Calculated properties

Task: estimate the hybrid DFT (HSE06) result for TiMo2 [Cmmm] (on the lattice of TiNb2) (remark: without LO-TO splitting).
Answer: maximum zone-center phonon frequency (no LO-TO splitting) 211 cm⁻¹

Q: What does HISS give for Pt$_{2}$AsTe [P$\bar{6}$m2, #187] (remark: without LO-TO splitting)?
A: The maximum zone-center phonon frequency (no LO-TO splitting) is 167 cm⁻¹.

Task: estimate the PET-OMAD-S (machine-learned potential) result for β′-MoO$_{3}$ (remark: without LO-TO splitting).
Answer: maximum zone-center phonon frequency (no LO-TO splitting) 1004 cm⁻¹
In experiments on MoO3 (orthorhombic alpha, Pnma), the highest zone-centre phonon is 994 cm⁻¹ (powder, micro-Raman).

Q: What does DFT (PBEsol) give for NaCuC2 [P4/mmm] (+2% biaxial strain in the (110) plane, other dimensions held) (remark: without LO-TO splitting)?
A: The maximum zone-center phonon frequency (no LO-TO splitting) is 1906 cm⁻¹.

Q: What does hybrid DFT (HSE06) give for CoNiAl$_{2}$ [P4/mmm, #123] (at the lattice parameters of CoNiZn$_{2}$) (remark: without LO-TO splitting)?
A: The maximum zone-center phonon frequency (no LO-TO splitting) is 380 cm⁻¹.

Q: What does DFT (r2SCAN) give for In3Ga5P2As6 [R3m] (at 2 GPa) (remark: without LO-TO splitting)?
A: The maximum zone-center phonon frequency (no LO-TO splitting) is 373 cm⁻¹.

Q: What does HISS give for ZnGa2SiAs4 [I-42m] (+1% biaxial strain in the (100) plane) (remark: without LO-TO splitting)?
A: The maximum zone-center phonon frequency (no LO-TO splitting) is 404 cm⁻¹.

Q: What does DFT (PBEsol) give for PbSnSSe [P2/m, #10] (+1.6% (010) biaxial strain, out-of-plane dimension fixed) (remark: without LO-TO splitting)?
A: The maximum zone-center phonon frequency (no LO-TO splitting) is 197 cm⁻¹.